Computed values

| crystal | space group | case | experimental value | theory | remark | result |
|---|---|---|---|---|---|---|
| VTi2NbSi8 | Amm2 | fixed HfTi2NbSi8 cell | - | PBE | - | density of states within about 0.4 eV of the Fermi level 0.481 states/eV per atom |
| Mn2PtPd | Pmmm | - | Mn2PtPd (alloy, P4/mmm): ordered moment = 4.09 μB (for Mn, 296 K, neutron powder diffraction) | LDA (VWN) | - | density of states within about 0.4 eV of the Fermi level 0.575 states/eV per atom; largest spin moment on one atom 3.556 μB |
| Fe4O3F5 | Amm2 | -0.75% uniaxial strain along [010] | - | PBEsol | doubtful | density of states within about 0.4 eV of the Fermi level 0.389 states/eV per atom; spin polarisation near the Fermi level -7.04 % |
| MnIr3 | Cmcm | - | - | PBEsol | - | density of states within about 0.4 eV of the Fermi level 0.958 states/eV per atom; largest spin moment on one atom 2.025 μB |
| PdMnSb | I-4m2 | - | PdMnSb (half-Heusler, F-43m): ordered moment = 3.95 μB (for Mn, spin moment only, XMCD sum rules) | WC | not the ground state | density of states within about 0.4 eV of the Fermi level 0.438 states/eV per atom; largest spin moment on one atom 4.203 μB |
| CoWP | Pnma | under 12 GPa | - | PBE | - | density of states within about 0.4 eV of the Fermi level 0.614 states/eV per atom |
| MnP-type IrSi | Pnma | - | - | r²SCAN | - | density of states within about 0.4 eV of the Fermi level 0.343 states/eV per atom |
| Ti6Ni16Ge7 | Fm-3m | - | - | LDA | - | density of states within about 0.4 eV of the Fermi level 0.712 states/eV per atom |
| CuO2 | Fd-3m | +2% isotropic strain within the (001) plane | - | PBE | - | density of states within about 0.4 eV of the Fermi level 0.763 states/eV per atom; spin polarisation near the Fermi level 58.48 %; largest spin moment on one atom 0.308 μB; energy relative to the unstrained cell 0.863 meV/atom; mean in-plane stress, positive in tension 1.145 GPa |
| Hf2ZrNbO8 | Amm2 | - | - | PBE | doubtful | density of states within about 0.4 eV of the Fermi level 0.306 states/eV per atom |
| WSiC2 | P3m1 | +1.12% shear deformation between [11-20] and [0001] | - | PBEsol | - | density of states within about 0.4 eV of the Fermi level 0.335 states/eV per atom; energy relative to the unstrained cell 0.134 meV/atom; shear stress 0.355 GPa |
| TaMo3S5Te3 | Pm | - | - | r2SCAN+rVV10 | - | density of states within about 0.4 eV of the Fermi level 0.281 states/eV per atom |